With vdW-DF-cx, we obtain for ZrGeO4 (space group Cmmm, #65) (6 GPa) a theoretical E_gap of 1.2 eV.
Calculations on Mg2HgZn5Se8 (space group P3m1, #156) (+3% strain along the [11-20] axis, no transverse cell relaxation) with DD-RSH-CAM yield a theoretical E_gap of 1.9 eV.
With HSE06, we obtain for RhB (space group P-6m2, #187) a theoretical E_gap of 0.0 eV.
With HSE06, we obtain for Zr3InN (space group Pm-3m) a theoretical E_gap of 0.0 eV.
Calculations on InSnF5 (space group Immm, #71) (+1.5% biaxial strain parallel to (001), zero out-of-plane strain) with DD-RSH-CAM yield a theoretical E_gap of 5.1 eV.
With EV93, we obtain for ordered Si0.125Ge0.875 (space group Pmm2, #25) a theoretical E_gap of 0.6 eV.
With r²SCAN, we obtain for RuGa3 (space group P42/mnm, #136) a theoretical E_gap of 0.6 eV.
Calculations on Rh3Ru (space group Pm-3m) with HISS yield a theoretical E_gap of 0.0 eV.
With B1WC, we obtain for CdIn2GeO6 (space group R-3, #148) a theoretical E_gap of 2.2 eV.
With r2SCAN+D3(BJ), we obtain for Nb2AlC (space group R-3m, #166) ((0001)-plane biaxial strain: -1.5%) a theoretical E_gap of 0.0 eV. When unstrained Nb2AlC (MAX phase) is measured, the band gap is 0 eV (metallic, no gap).
Calculations on pyrite-type SiN2 (uniaxially strained by -2% along [111]) with N12 yield a theoretical E_gap of 5.4 eV.
Calculations on MnZn3Te4 (space group P-42m, #111) with HSE06 yield a theoretical E_gap of 2.3 eV.
With HISS, we obtain for LaScSe2 (space group R3m, #160) a theoretical E_gap of 0.0 eV.
Calculations on Cu3Au-type Ni3Sn (uniaxially strained by +1.6% along [001]) with HSE06 yield a theoretical E_gap of 0.0 eV. When unstrained Ni3Sn (P63/mmc) is measured, the band gap is 0 eV (metallic, no gap).
Calculations on SrZnC2O6 (space group R-3, #148) (+1.5% biaxial strain parallel to (10-10), zero out-of-plane strain) with DD-PBE0 yield a theoretical E_gap of 8.0 eV.
With AK13, we obtain for KAlS2 (space group C2/c, #15) a theoretical E_gap of 5.7 eV.